Calculated properties

tetragonal lead(II) titanate (No. 99), uniaxial strain ∥ [001]: -2.25%, transverse dimensions constant
functional: PBE
static dielectric constant: 36.0
experiment: unstrained PbTiO3 (tetragonal perovskite, P4mm): static permittivity = 200 (298 K)

fluorite calcium difluoride, (001) biaxial strain, ε = +1.2%
functional: PBEsol
static dielectric constant: 8.5
experiment: CaF2 (Fm-3m): static permittivity = 6.8 (at 300 K, by the method of substitution, on single crystals)